[GGA-PBEsol] Mn2AlB2 MAB phase in Cmmm: net magnetic moment = 0.14 μB per atom
[GGA-PBEsol] SbVO4 in I41/a (remark: doubtful: two programs disagree under PBEsol): extinction coefficient at 589 nm = 0.836
[TM] Al2Ga2InP5 in C222 (remark: doubtful: it includes the strain energy of another functional's geometry): energy relative to the I-4m2 order = -4.469 meV/atom
[rVV10] ordered Sn1.5Ge1.5Cl8 in P1, +3% [100] uniaxial strain (remark: doubtful): mean electron effective mass = 2.89 electron masses
[HSE] GaCd2AgS4 in Pm: theoretical smallest direct gap = 0.436 eV, hole mass (harmonic mean over directions) = 0.470 m_e [expt.: GaCd2AgS4 (Pmn21): band gap = 2.28 eV (single crystal, 297 K, optical absorption edge)]
[v2-sregTM] Ni2Ge in P63/mmc, -1.6% [11-20] uniaxial strain: theoretical band gap = 0.00 eV
[HSE] Rb2SiSb2 in Ibam, +1% equibiaxial strain in (010): volume = 40.3 Å³ per atom
[GGA-PBEsol] CdPd2MgSr in I-4m2: bulk modulus = 68 GPa
[GGA-PBEsol] Zn6Cu2Mg in C2/m, lattice parameters set to MgAu2Zn6 values: density of states within about 0.2 eV of the Fermi level = 0.315 states/eV per atom
[r2SCAN+rVV10] Li2GeI4 in I4/mmm: mean electron effective mass = 0.13 electron masses
[MS-B86bl] Sn8La2SrBa5 in I4/mmm: density of states within about 0.4 eV of the Fermi level = 0.611 states/eV per atom
[GGA-PBEsol] Hf2GaN in R-3m: formation energy = -1.23 eV per atom
[rVV10] C12H20CoN2O12 in C2/m, at 1 GPa: net magnetic moment = 0.06 μB per atom
[GGA-PBEsol] V5MnB8 in C2, -0.5% equibiaxial strain in (100): density of states within about 0.4 eV of the Fermi level = 0.482 states/eV per atom, spin polarisation near the Fermi level = 6.81 %, largest spin moment on one atom = 0.678 μB, energy relative to the unstrained cell = 0.860 meV/atom, mean in-plane stress, positive in tension = -3.469 GPa
[GGA-PBEsol] Ni2Rh4Ti2B in I4/mmm: elastic constant C33 = 344.5 GPa, elastic constant C44 = 93.67 GPa, Poisson's ratio (Hill average) = 0.323, longitudinal speed of sound in a polycrystal = 6.280 km/s, transverse speed of sound in a polycrystal = 3.210 km/s, elastic Debye temperature = 462.1 K
[GGA-PBEsol] Ga2PbSe2Te2 in Cccm: volume = 28.5 Å³ per atom
[LAK] Co2TaMg in Fm-3m: formation energy = -0.03 eV per atom
[r²SCAN] Ag6Cu2Zn in Fmmm: density = 9.932 g/cm³, mean distance to the nearest neighbour = 2.690 Å, lattice constant a = 4.077 Å, lattice constant b = 11.34 Å, lattice constant c = 12.15 Å, mean distance from the Ag site to its 12 nearest neighbours = 2.832 Å
[HSE] Ga4ZnLiCo6 in I4/mmm, -0.5% equibiaxial strain in (100): volume = 11.3 Å³ per atom
[GGA-PBEsol] BaLi2HfSe4 in I-42m: bulk modulus = 34 GPa
[HISS+SOC] HfTiS4 in P-3m1: mean electron effective mass = 0.95 electron masses
[r²SCAN] BiScO4 in Cmmm, -0.5% equibiaxial strain in (010): theoretical smallest direct gap = 0.746 eV
[GGA-PBEsol] Hg4BeTe5 in I-4, +0.8% equibiaxial strain in (001): volume = 31.7 Å³ per atom
[r²SCAN] MoGaO2 in R-3m: density of states within about 0.2 eV of the Fermi level = 0.334 states/eV per atom, mean Fermi velocity = 6.293 10⁵ m/s
[LDA] PbPdCl6 in R-3m (remark: doubtful: it includes the strain energy of another functional's geometry): formation energy = -0.84 eV per atom
[GW (G0W0@r2SCAN)] PbH4 in C2/c: theoretical smallest direct gap = 6.860 eV
[WC] ZnHgMg2S4 in I-42m: theoretical smallest direct gap = 1.661 eV
[mBEEF] C4H9PO4Te in Pc (remark: doubtful: it includes the strain energy of another functional's geometry): formation energy = -0.48 eV per atom
[r²SCAN] GaAgS2 in R-3m, under +2.25% shear between [11-20] and [1-100]: mean electron effective mass = 0.32 electron masses
[GGA-PBEsol] CdZrHfC in Amm2: density of states within about 0.2 eV of the Fermi level = 0.374 states/eV per atom
[PET-OMat-S (machine-learned potential)] InCo2Fe2 in R-3m (remark: without LO-TO splitting): highest zone-center phonon frequency = 248 cm⁻¹
[MACE-MPA-0 (machine-learned potential)] HfGeSi4N8 in Pm: bulk modulus = 192 GPa